HfSnO4 (P-4m2, #115)
functional: MACE-MPA-0 (machine-learned potential)
formation energy: -2.7 eV/atom

Hf2CrN3 (P-3m1, #164)
functional: PET-OMat-S (machine-learned potential)
remark: not the ground state
formation energy: -1.4 eV/atom

FePt (R-3m)
functional: PET-OMat-S (machine-learned potential)
formation energy: -0.1 eV/atom
expt.: FePt (P4/mmm): formation enthalpy = -46 kJ/mol (high-temperature direct synthesis calorimetry)

Nd2Cr3Co (Cmcm, #63)
functional: DFT-PBE
formation energy: 0.3 eV/atom

NiAl (P213, #198)
functional: DFT-PBEsol
remark: doubtful: it includes the strain energy of another functional's geometry
formation energy: -0.6 eV/atom
expt.: NiAl (CsCl type, Pm-3m): formation enthalpy = -28.3 kcal/mol (298 K)

Ta2Pt3SSe9 (P3m1)
functional: rVV10
remark: doubtful: it includes the strain energy of another functional's geometry
formation energy: -0.5 eV/atom

GaAlO3 (Pm-3m, #221)
functional: DFT-PBEsol
formation energy: -1.6 eV/atom

WP2 (I4/mmm)
functional: PBE+D3(BJ)
formation energy: -0.1 eV/atom

tetragonal perovskite RbTaO3 (P4mm, #99)
functional: DFT (LDA)
formation energy: -2.9 eV/atom

TiFeCl6 (R3)
functional: DFT (LDA)
formation energy: -1.4 eV/atom

ZrAgZnC2 (I-4m2, #119)
functional: PET-OMAD-S (machine-learned potential)
formation energy: 0.5 eV/atom

LaAu3SiAl (P2/m, #10)
functional: DFT-PBE
formation energy: -0.6 eV/atom